Computed values

r2SCAN predicts that Si15C12N4 in I-43m has an atomic volume of 10 A^3/atom. r2SCAN+rVV10 gives BeLi2SiO4 in I-42m an atomic volume of 9 A^3/atom. Experimentally, BeLi2SiO4 (Pc) has a volume of 8.88 Å³/atom (diffraction). the study of a defect (r2SCAN, against HSE06's band edges, with one trapped carrier's self-interaction removed) predicts that P on S's site in LiZn2Al2AsS4 in C2 has a defect formation energy at mid-gap under the most favorable growth conditions of 0.70 eV. r2SCAN predicts that LiRb7Si8 in Pa-3 has an incompressibility of 17 GPa. HSE06 gives BaNa2GeTe4 in I-42m a calculated Eg of 1.3 eV. BEEF-vdW gives Mg23Y6 in Fm-3m a formation enthalpy of -0.1 eV/atom. r2SCAN predicts that WMg3O6 in R-3 has an incompressibility of 146 GPa. HSE06 gives Sc2CaTe4 in Pnma a calculated minimum direct band gap of 1.11 eV. r2SCAN+rVV10 predicts that Sn3Se4 in R-3m has a net spin moment of 0.0 μ_B/atom. r2SCAN gives La7PdTa7MoO32 in P1 a formation enthalpy of -3.2 eV/atom. r2SCAN predicts that beta-Be3N2(11-20) has a surface energy γ of 1.8 J/m2. r2SCAN+rVV10 gives WAg2S4 in I-42m (spin-paired calculation) a mass per unit volume of 5.23 g cm⁻³ and a cohesive energy per atom of 4.21 eV/atom.